DFT results

Calculations on Mg4ZrN4 [P-43m] (+1.5% equibiaxial strain in (001), other strain components zero) with DFT (PBE) yield a directionally averaged hole effective mass (harmonic mean) of 1.253 m0, a strain energy per atom of 5.369 meV atom⁻¹ and a ⟨σ∥⟩ (tension positive) of 4.295 GPa.
With DFT (PBEsol), we obtain for In2Sc5N7 [I-4m2] a directionally averaged hole effective mass (harmonic mean) of 1.170 m0.
Experimentally, CsF (Fm-3m) has a density of 4.64 g/cm³ (single crystal). Calculations on CsF [P63/mmc] with DFT (PBEsol) yield a mass density of 3.966 g/cm³, a mean nearest-neighbor separation of 2.871 angstrom, an a-axis lattice constant of 4.973 angstrom, a cell parameter along the c axis of 5.938 angstrom and a d_min(Cs–any atom) of 2.871 angstrom.
Calculations on TaCu [C2/m] (-1% biaxial strain in the (010) plane) with DFT (PBE) yield a longest Cu bond length in the first coordination shell of 3.214 angstrom and a strain perpendicular to the (010) plane of 1.237 %.
With DFT (PBE), we obtain for VNb2TaO8 [P2/m] (+1% [100] uniaxial strain) a σ (uniaxial, tension positive) of 1.415 GPa.
Measurements on Mo2Se3Te (alloy, P63/mmc) find an optical gap of 1.42 eV (1 layer, photoluminescence peak). Calculations on Mo2Se3Te [P3m1] (-0.8% biaxial strain in the (0001) plane) with DFT (PBE) yield a calculated band gap of 0.59 eV.
Calculations on nickel gallium sulfide [C2/m] with DFT-LDA yield a maximum local spin moment of 0.831 μ_B.
As measured, Sb2S3 (orthorhombic, Pnma) has a density of 4.562 g/cm³ (298 K). Calculations on antimony trisulfide [R-3m] with PBE+D3(BJ) yield a mass density of 4.797 g/cm³, a mean nearest-neighbor separation of 2.703 angstrom, an a-axis lattice constant of 3.877 angstrom, a cell parameter along the c axis of 27.10 angstrom and a S-site bond distance averaged over the first neighbor shell of 2.765 angstrom.
With DFT (PBEsol), we obtain for TiSnS4 [Cmmm] a heat of formation of -0.75 eV atom⁻¹.
Calculations on ordered Sc0.5Al0.5N [P4/mmm] (+2% [100] uniaxial strain) with DFT (PBEsol) (remark: without LO-TO splitting) yield an ω_max(Γ) of 639 cm⁻¹.
With DFT (PBEsol), we obtain for potassium lutetium sulfide [R-3m] a calculated direct gap Eg,dir of 2.970 eV.
Calculations on Rb2AgFe3F12 [C2/m] with r2SCAN meta-GGA yield a magnetic moment of 0.28 Bohr magnetons per atom.
Calculations on ordered Hf0.25Zr0.75S2 [Pmmm] with r2SCAN meta-GGA yield a mass density of 4.827 g/cm³, a mean nearest-neighbor separation of 2.696 angstrom, an a-axis lattice constant of 4.379 angstrom, a lattice parameter b of 6.247 angstrom, a cell parameter along the c axis of 8.910 angstrom and an average S-site bond length (4 nearest neighbors) of 2.705 angstrom.
With HSE06@PBE, we obtain for LaYAl2O6 [P4/mmm] (strained +2.25% in shear between [110] and [001]) a calculated direct gap Eg,dir of 5.020 eV.
With PBE+rVV10L, we obtain for Ni3Al4 [C2/m] (+2% [010] uniaxial strain, lateral dimensions fixed) an average DOS within approximately ±0.2 eV of the Fermi level of 0.503 states/eV per atom.
With DFT (PBE), we obtain for K6ZnS4 [P63mc] (+0.75% uniaxial strain along [11-20]) (remark: doubtful) a directionally averaged hole effective mass (harmonic mean) of 1.359 m0.